Calculated properties

We ran PBEsol on Y2NbVO8 (I-4m2) and found that its mean atomic volume is 14 Å3/atom.
When Mo3S2Se4 (P3m1) is calculated with PBEsol+SOC, the calculated VBM–CBM gap is 0.5 eV.
When Fe3SnTe2 (P63/mmc) is calculated with r2SCAN+rVV10, the lowest ω_opt(Γ) (< 0 if imaginary) is 17.89 cm^-1.
We ran r2SCAN on lonsdaleite-type elemental tin and found that its elastic stiffness constant C33 is 94.07 GPa, its elastic stiffness constant C44 is 20.67 GPa, its Poisson's ratio (Hill) is 0.254, its theoretical Vickers hardness (Hv, empirical model) is 3.840 GPa, its longitudinal acoustic velocity (polycrystalline average) is 3.720 km s⁻¹ and its polycrystalline transverse sound velocity is 2.135 km s⁻¹. Experiment gives Sn (I41/amd) a Poisson's ratio of 0.36 and a transverse speed of sound of 1.67 km/s (polycrystal, 295 K). Experiment gives Sn (body-centred tetragonal, I41/amd) a Knoop hardness of 7 kgf/mm². Experiment gives Sn (phase not stated) a longitudinal speed of sound of 3.32 km/s (bulk (plate) velocity).
When ordered Sr0.5Ca0.5NiAl3 (Amm2) is calculated with LDA, the mean density of states in a window of roughly ±0.2 eV centred on EF is 0.506 states/eV per atom.
We ran BEEF-vdW on ordered Ba0.5Ca0.5Mn2As2 (Pm) and found that its total magnetic moment per atom is 0.0 Bohr magnetons per atom.
When PbZn4Te5 (R-3m) is calculated with r2SCAN, the mean atomic volume is 25 Å3/atom.
When Mg7MnO8 (P4/mmm) (+1% uniaxial strain along [110]) is calculated with HSE06+BSE, the lowest direct exciton binding energy is 0.851 eV, the reflectance R at λ = 589 nm is 7.781 % and the n(589 nm) is 1.774.
When SrRu2Sn2 (I4/mmm) is calculated with LDA, the mean atomic volume is 22 Å3/atom.
When Mg2AgAlS4 (Aem2) is calculated with r2SCAN (remark: doubtful), the hole effective mass mh* harmonically averaged over directions is 1.215 m₀.
When Sc4SnSe3 (Cmmm) is calculated with PBEsol, the formation energy from the elements is -1.4 eV atom⁻¹.
When C2H8FN4O4P (Cc) is calculated with r2SCAN+rVV10, the mean atomic volume is 9 Å3/atom. When it is measured, the volume is 9.40 Å³/atom (120 K, diffraction).
When ScAgZn6 (Amm2) is calculated with PBEsol, the mean atomic volume is 15 Å3/atom.
When SnF2O3S2 (P3121) is calculated with LDA, the mean density of states in a window of roughly ±0.4 eV centred on EF is 0.109 states/eV per atom.
We ran HSE06 on BaPb2Te3 (P-3m1) and found that its calculated density is 6.899 g/cm³, its mean nearest-neighbour (NN) spacing is 3.320 Å, its unit-cell parameter a is 4.732 Å, its c-axis lattice parameter is 11.60 Å and its average Ba-site bond length (6 nearest neighbors) is 3.463 Å.
We ran HSE06 on AuInGeSe4 (I-4) and found that its calculated lowest direct band-gap energy E_dir is 1.433 eV and its hole effective mass mh* harmonically averaged over directions is 0.527 m₀.
We ran MS2 on Nb4InAlC2 (P-6m2) and found that its calculated VBM–CBM gap is 0.0 eV.
We ran LAK on WPt7 (Fm-3m) (remark: doubtful: it includes the strain energy of another functional's geometry) and found that its formation energy from the elements is 0.0 eV atom⁻¹.
When La2CdPtO6 (R-3) (+1.2% uniaxial strain along [1-100]) is calculated with r2SCAN, the calculated lowest direct band-gap energy E_dir is 2.145 eV.
When ordered Ta0.5Nb0.5C (Pm) is calculated with PBEsol, the formation energy from the elements is -0.7 eV atom⁻¹.
We ran r2SCAN on MgMnPd2 (R-3m) and found that its total magnetic moment per atom is 0.0 Bohr magnetons per atom.
When InZnVF6 (P312) (spin-paired calculation) is calculated with LDA, the mean atomic volume is 14 Å3/atom.
When C8H8O2Te2 (P-1) (at 1.5 GPa) is calculated with HLE17, the mean density of states in a window of roughly ±0.4 eV centred on EF is 0.095 states/eV per atom.
We ran PBEsol on Ba3SnHf2O9 (P4/mmm) (at 1.5 GPa) and found that its electron effective mass is 0.44 m₀.